SCAN+rVV10 predicts that Cu$_3$Mn [Pm$\bar{3}$m] (remark: not the ground state) has a volume of 12 Å³/atom.

BEEF-vdW predicts that Ag$_2$BiIn$_4$SbSe$_4$ [C222] has an E$_{form}$ of -0.2 eV per atom.

DFT-PBEsol predicts that Ir3Pd5 [C2/c] has a volume of 14 Å³/atom.

BLYP gives Ge$_3$Ru$_2$ [R$\bar{3}$c] (+1% biaxial strain in the (10-10) plane) (remark: doubtful: the gap is so narrow that the bands may be crossed or inverted) a calculated direct gap E$_g$,dir of 0.285 eV. In the lab, unstrained Ge3Ru2 (high-temperature, P-4c2) shows a band gap of 0.34 eV (thermal gap).

DFT (r2SCAN) predicts that As$_2$BIn [R3m] has an E$_{form}$ of 0.1 eV per atom.

hybrid DFT (HSE06) gives B$_2$Ca$_2$O$_7$Si [P$\bar{4}$2$_1$m] a calculated direct gap E$_g$,dir of 7.841 eV.

r2SCAN+D3(BJ) gives C$_6$H$_8$N$_2$O$_2$ [P2$_1$/c] (+1% biaxial strain in the (010) plane) a calculated band gap E$_g$ of 2.4 eV.

PBEsol+D3(BJ) predicts that Bi$_2$O$_6$S [Cmce] (remark: doubtful: it includes the strain energy of another functional's geometry) has an E$_{form}$ of -1.1 eV per atom.

hybrid DFT (HSE06) predicts that BaH$_5$RhSr [Imm2] (+1.2% uniaxial strain along [100]) (remark: doubtful) has a directionally averaged hole effective mass (harmonic mean) of 1.674 m_0.

DFT (r2SCAN) predicts that stannite Cu2ZnSiS4 [I-42m] (+0.8% biaxial strain in the (110) plane) has a volume of 18 Å³/atom. Experiment gives unstrained Cu2ZnSiS4 (Pmn21) a volume of 18.26 Å³/atom (296 K, diffraction).

DFT-PBEsol predicts that Cu2Pd6B [Fm-3m, #225] ((001) biaxial strain, ε = +1%) (remark: doubtful) has a ΔE vs. the undeformed cell of 1.128 meV atom⁻¹.

hybrid DFT (HSE06) gives Ga$_3$In$_2$P$_4$Sb [Cm] (+1.2% uniaxial strain along [010]) a calculated band gap E$_g$ of 1.5 eV.

MACE-MPA-0 (machine-learned potential) gives Al$_5$Cu$_2$Ti [I4/mmm] a shear modulus (VRH average) of 62.32 GPa, an E$_{Hill}$ of 159.4 GPa, an elastic stiffness constant C$_{11}$ of 191.4 GPa, an elastic stiffness constant C$_{12}$ of 77.03 GPa, an elastic stiffness constant C$_{13}$ of 93.78 GPa and an elastic stiffness constant C$_{33}$ of 171.2 GPa.

r2SCANh predicts that Zn2HgTe3 [P1] (+2.4% uniaxial strain along [001]) has a calculated band gap E$_g$ of 0.8 eV.

PET-OMat-S (machine-learned potential) gives CoGe$_2$ [P4$_2$/mnm] a volume of 17 Å³/atom.

hybrid DFT (HSE06) gives Sr2CaSn3O9 [Pm] (on the lattice of Sr2CaTi3O9) a calculated band gap E$_g$ of 4.9 eV.